At the PBEsol level, Zr2BC (Amm2) shows a bulk modulus of 198 GPa.
At the PBEsol level, LaZn5P (P4/mmm, no. 123) (remark: without LO-TO splitting) shows a highest zone-center phonon of 208 cm-1.
At the HSE06 level, Lu2CuAl3 (Cm) (remark: without LO-TO splitting) shows a highest zone-center phonon of 364 cm-1.
According to PBEsol, ordered MgS0.6Se0.4 (I-4m2, no. 119) has a bulk modulus of 53 GPa.
According to DD-r2SCANH, SiGeN2O (P1, no. 1) has a calculated band gap of 6.44 eV.
According to HSE06, K3PS4 (I-43m, no. 217) has a calculated band gap of 3.89 eV.
According to LDA, InTiGa2 (P4/mmm) has a lowest optical phonon at the zone centre (negative if imaginary) of 112.1 cm⁻¹.
At the MACE-MPA-0 (machine-learned potential) level, Cd4SnTe5 (R-3m, no. 166) (cell parameters taken from Pb4SnTe5) shows a lowest optical phonon at the zone centre (negative if imaginary) of -59.49 cm⁻¹.
According to PBEsol, AgCu3Al2 (Cmmm) has a density of states within about 0.2 eV of the Fermi level of 0.250 states/eV per atom.
According to GFN1-xTB (tight binding), AlB3P3As (Pm, no. 6) has a volume of 14.5 Å³/atom.
At the vdW-DF-cx level, Cs4TeSe (P4/mmm) shows a volume of 51.6 Å³/atom.
At the r2SCAN level, KRhSe2 (R3m, no. 160) (ε_biax = +1.5% in the (0001) plane) shows a volume of 23.4 Å³/atom.
At the HSE06 level, Hf2Ge (I4/mcm) shows a density of states within about 0.2 eV of the Fermi level of 0.344 states/eV per atom.
According to r2SCAN, Ag2PbTiS2Se2 (C2, no. 5) (cell parameters taken from Ag2PbSnS2Se2) has a lowest optical phonon at the zone centre (negative if imaginary) of 13.70 cm⁻¹.
According to r2SCAN+SOC, Na2ThAs2 (P-3m1) has a calculated smallest direct gap of 1.827 eV.
At the r2SCAN+D3(BJ)-ATM level, InSbF6 (C2/m, no. 12) shows a mean electronic relative permittivity of 2.593 and a long-wavelength refractive index (mean over directions) of 1.610.
At the SevenNet-0 (machine-learned potential) level, BaCuAuF6 (C2, no. 5) shows a lowest optical phonon at the zone centre (negative if imaginary) of 58.04 cm⁻¹.
According to PBEsol+DMFT, Hf3MoRu2 (P4/mmm, no. 123) has a largest lasting moment of a d shell in the paramagnet of 0.220 μB, a largest instantaneous moment of a d shell of 1.772 μB and a mass enhancement of the quasiparticles of 1.115.
Measurements on MgTe (phase not stated) find a band gap of 3.49 eV. At the GW (G0W0@PBE) level, MgTe (P-3m1, no. 164) shows a calculated band gap of 3.16 eV.
According to r2SCAN, SrPtGa (P63/mmc, no. 194) has a density of states within about 0.2 eV of the Fermi level of 0.547 states/eV per atom, a Drude plasma energy (mean over directions) of 5.452 eV, a Drude plasma energy (in the basal plane) of 6.038 eV, a Drude plasma energy (along c) of 4.031 eV, a resistivity times mean free path, ρλ (mean over directions) of 12.61 10⁻¹⁶ Ω m² and a resistivity times mean free path, ρλ (in the basal plane) of 10.85 10⁻¹⁶ Ω m².
According to PBEsol, ordered Na1.75Li0.25S (Pm, no. 6) has a mean electronic relative permittivity of 4.006 and a long-wavelength refractive index (mean over directions) of 2.001.
According to rSCAN, Sr2LaNbO6 (C2/m, no. 12) has a calculated smallest direct gap of 3.921 eV.
According to HSE06, Li2MgI4 (C2/m, no. 12) has a density of 3.846 g/cm³, a mean distance to the nearest neighbour of 2.766 Å, a lattice constant a of 14.54 Å, a lattice constant b of 4.349 Å, a lattice constant c of 7.668 Å and a β of the conventional cell of 103.7 °.
At the r2SCAN level, ordered Hf0.5Zr0.25Ti0.25O2 (Cmm2, no. 35) (ε_biax = -1.2% in the (001) plane) shows an energy relative to the unstrained cell of 4.181 meV/atom and a mean in-plane stress, positive in tension of -4.684 GPa.
At the PET-OMAD-S+D3(BJ) (machine-learned potential) level, ordered Mg2Ge0.5Si0.5O4 (P3m1, no. 156) (remark: without LO-TO splitting) shows a highest zone-center phonon of 945 cm-1.
According to r2SCAN, ordered In0.75Ga0.25P0.75Sb0.25 (Pmm2, no. 25) has a lowest optical phonon at the zone centre (negative if imaginary) of 44.37 cm⁻¹.
At the r2SCAN level, NiAu3 (I4/mmm, no. 139) shows a resistivity at 300 K of 3.4 μΩ cm.
According to r2SCAN+D3(BJ), ordered Mg0.8Hg0.2Se0.2Te0.8 (Imm2, no. 44) (remark: doubtful: it includes the strain energy of another functional's geometry) has a formation energy of -0.90 eV/atom.
At the PET-MAD-S 1.6 (machine-learned potential) level, SrAg (R-3m, no. 166) (remark: without LO-TO splitting) shows a highest zone-center phonon of 159 cm-1.
At the HSE06 level, MgZrRuRh (P4mm, no. 99) (remark: doubtful: it includes the strain energy of another functional's geometry) shows a formation energy of -0.75 eV/atom.
According to r2SCAN, InAl2P2As (I-4m2, no. 119) (remark: doubtful) has an electron effective mass of 0.34 m_e.
As measured, KAg3Se2 (C2/m) has an optical gap of 1.0 eV (roughly, an indirect gap, at an unstated temperature, by UV–vis spectroscopy). According to r2SCAN+D3(BJ), KAg3Se2 (P-3m1, no. 164) has a calculated band gap of 1.83 eV.